Simulation summary

When ZrMnSi (space group P-62m) is calculated with DFT-r2SCAN, the largest atomic moment is 3.26 μB, the magnetisation is 0.64 T, the size of the spin polarisation at Fermi level is 43 % and the lead of parallel spins over the best other order is 89 meV per magnetic atom.
We ran DFT-r2SCAN on Co15OsAl15B (space group Cm) and found that its largest atomic moment is 0.78 μB, its magnetisation is 0.01 T and its size of the spin polarisation at Fermi level is 8 %.
When Li2FeAlO4 (space group Pc) is calculated with r2SCAN+U, the largest atomic moment is 3.80 μB, the magnetisation is 0.00 T and the lead of parallel spins over the best other order is -2 meV per magnetic atom.
We ran DFT-r2SCAN on Ni7Cu4Zn (space group P6_3) (remark: the magnetic order is undecided) and found that its largest atomic moment is 0.70 μB, its magnetisation is 0.35 T, its size of the spin polarisation at Fermi level is 63 % and its lead of parallel spins over the best other order is 0.0 meV per magnetic atom.
When Y11GaW12O48 (space group Cm) is calculated with r2SCAN+U (remark: the magnetic order is undecided), the largest atomic moment is 0.43 μB, the magnetisation is 0.15 T and the lead of parallel spins over the best other order is 0.0 meV per magnetic atom.
When Ni5AlGe (space group P4/mmm) is calculated with DFT-r2SCAN (remark: the magnetic order is undecided), the largest atomic moment is 0.22 μB, the magnetisation is 0.00 T, the size of the spin polarisation at Fermi level is 0.00 % and the lead of parallel spins over the best other order is -1 meV per magnetic atom.
When Zr10NiSnSb4 (space group I422) is calculated with DFT-r2SCAN (remark: the magnetic order is undecided), the largest atomic moment is 0.23 μB, the magnetisation is 0.00 T, the size of the spin polarisation at Fermi level is 0.00 % and the lead of parallel spins over the best other order is -1 meV per magnetic atom.
We ran DFT-r2SCAN on Bi14SnTcAs8S12 (space group Pm) and found that its largest atomic moment is 1.92 μB, its magnetisation is 0.00 T and its lead of parallel spins over the best other order is -12 meV per magnetic atom.
When La2AlRuO6 (space group P21/c) is calculated with DFT-r2SCAN (remark: the magnetic order is undecided), the largest atomic moment is 0.60 μB, the magnetisation is 0.10 T, the size of the spin polarisation at Fermi level is 100 % and the lead of parallel spins over the best other order is 0.0 meV per magnetic atom.
When Mn2RhTe2 (space group P-4m2) is calculated with DFT-r2SCAN (remark: the magnetic order is undecided), the largest atomic moment is 4.25 μB, the magnetisation is 0.96 T, the size of the spin polarisation at Fermi level is 74 % and the lead of parallel spins over the best other order is 1.8 meV per magnetic atom.
When Ba3InO (space group Imma) is calculated with DFT-r2SCAN (remark: the magnetic order is undecided), the largest atomic moment is 0.24 μB, the magnetisation is 0.05 T, the size of the spin polarisation at Fermi level is 40 % and the lead of parallel spins over the best other order is 1 meV per magnetic atom.
We ran r2SCAN+rVV10 on FeAsO4 (space group P3121) and found that its largest atomic moment is 3.73 μB, its magnetisation is 0.00 T and its lead of parallel spins over the best other order is -20 meV per magnetic atom. When FeAsO4 (P21/c) is measured, the ordered moment is 4.01 μB (for Fe, 4.2 K, time-of-flight neutron powder diffraction).
We ran DFT-r2SCAN on CaSc2O (space group P4/nmm) (remark: the magnetic order is undecided) and found that its largest atomic moment is 0.24 μB, its magnetisation is 0.07 T, its size of the spin polarisation at Fermi level is 15 % and its lead of parallel spins over the best other order is 1 meV per magnetic atom.
When MnN (space group I4/mmm) is calculated with DFT-r2SCAN, the largest atomic moment is 3.36 μB, the magnetisation is 0.00 T, the size of the spin polarisation at Fermi level is 0.00 % and the lead of parallel spins over the best other order is -217 meV per magnetic atom. In experiments on MnN (theta-MnN, tetragonally distorted NaCl type, I4/mmm), the ordered moment is 3.3 μB (for Mn, 300 K, neutron powder diffraction).
When MnPd5Hg2 (space group C2/m) is calculated with DFT-r2SCAN, the largest atomic moment is 4.23 μB, the magnetisation is 0.42 T, the size of the spin polarisation at Fermi level is 11 % and the lead of parallel spins over the best other order is 14 meV per magnetic atom.
When In16RuMo7O48 (space group Cmmm) is calculated with r2SCANh (remark: the magnetic order is undecided), the largest atomic moment is 1.14 μB and the magnetisation is 0.03 T.
When Zn11Mn6Fe6O32 (space group R-3m) is calculated with r2SCAN+U, the largest atomic moment is 3.96 μB, the magnetisation is 0.00 T and the lead of parallel spins over the best other order is -10 meV per magnetic atom.
When MgMn5O6 (space group P2_1) is calculated with r2SCANh, the largest atomic moment is 3.99 μB, the magnetisation is 0.00 T and the lead of parallel spins over the best other order is -158 meV per magnetic atom.
When LiY2FeO6 (space group P2_1/c) is calculated with r2SCAN+rVV10, the largest atomic moment is 2.36 μB, the magnetisation is 0.00 T and the lead of parallel spins over the best other order is -6 meV per magnetic atom.
We ran r2SCAN+U on rhombohedral LaNiO3 and found that its largest atomic moment is 1.19 μB, its magnetisation is 0.20 T, its size of the spin polarisation at Fermi level is 100 % and its lead of parallel spins over the best other order is 35.4 meV per magnetic atom.
When La2Zr3Ru2SnTe (space group P4/nmm) is calculated with DFT-r2SCAN (remark: the magnetic order is undecided), the largest atomic moment is 0.26 μB, the magnetisation is 0.00 T, the size of the spin polarisation at Fermi level is 0.00 % and the lead of parallel spins over the best other order is -4 meV per magnetic atom.
When Mn2Co2NiRhSn2 (space group P-4m2) is calculated with DFT-r2SCAN, the largest atomic moment is 3.73 μB, the magnetisation is 1.14 T, the size of the spin polarisation at Fermi level is 74 % and the lead of parallel spins over the best other order is 128 meV per magnetic atom.
When Fe8Co16Sn7Si (space group Fm-3m) is calculated with DFT-r2SCAN, the largest atomic moment is 3.21 μB, the magnetisation is 1.35 T, the size of the spin polarisation at Fermi level is 100 % and the lead of parallel spins over the best other order is 109 meV per magnetic atom.
We ran r2SCAN+U on Ba4Mn3Po(PO4)8 (space group P-1) (remark: the magnetic order is undecided) and found that its largest atomic moment is 2.61 μB, its magnetisation is 0.05 T and its lead of parallel spins over the best other order is -3 meV per magnetic atom.